Calculated properties

DFT (LDA) predicts that BaPtIn3 (I4mm, tetragonal) has a formation energy from the elements of -0.60 eV per atom.
SOGGA gives ordered InAs0.8Sb0.2 (I-4m2, tetragonal) (uniaxial [001] strain of +2.4%, laterally clamped) (remark: without LO-TO splitting) a highest-frequency Γ mode without LO–TO splitting of 215 cm^-1.
DFT-PBEsol gives Ca2IrH5 (I4mm, tetragonal) (remark: doubtful) a static dielectric constant of 13.7.
DFT-r2SCAN gives TaVIr2O8 (Immm, orthorhombic) (-1% (001) biaxial strain) a total magnetic moment per atom of 0.05 μB/atom.
DFT-HSE06 gives ruarsite (RuAsS) (P2_1/c, monoclinic) a cell volume per atom of 15.9 Å3/atom.
EAM (force field) predicts that Mo2Co3Cu (P-6m2) has a G_VRH of 15.23 GPa, a polycrystalline Young's modulus (Hill) of 44.00 GPa, a stiffness matrix element C11 of 151.5 GPa, a stiffness matrix element C12 of 150.8 GPa, a stiffness matrix element C13 of 84.12 GPa and a stiffness matrix element C33 of 251.1 GPa.
DFT-r2SCAN predicts that Ca4P2HI (R-3m, rhombohedral) has a reciprocal of the direction-averaged inverse hole effective mass of 0.923 m_0.
DFT-HSE06 predicts that BaPtSn (P-6m2, hexagonal) has a D(E) averaged from about 0.2 eV below to about 0.2 eV above EF of 0.757 states/eV per atom and an avg. Fermi velocity vF of 4.713 10⁵ m/s.
DFT (LDA) gives MgHgSn2As3P (P1, triclinic) (+0.75% (001) biaxial strain) (remark: doubtful: the gap is so narrow that the bands may be crossed or inverted) a calculated electronic band gap of 0.04 eV.
PET-OMat-S (machine-learned potential) gives HgTe (F-43m) a cell volume per atom of 37.1 Å3/atom. In the lab, it shows a volume of 33.70 Å³/atom (diffraction).
HSE06+BSE gives Li2H4O2BrI (Pmm2, orthorhombic) a refractive index at 589 nm including excitonic effects of 1.936.
r²SCAN+D3(BJ) gives CuAgSe4O10 (P-1) a reciprocal of the direction-averaged inverse hole effective mass of 2.591 m_0, a max. atomic spin moment ms of 0.610 Bohr magnetons and an E_mix (ref. AgSe2O5 and CuSe2O5, both C2/c) of 0.995 meV per atom.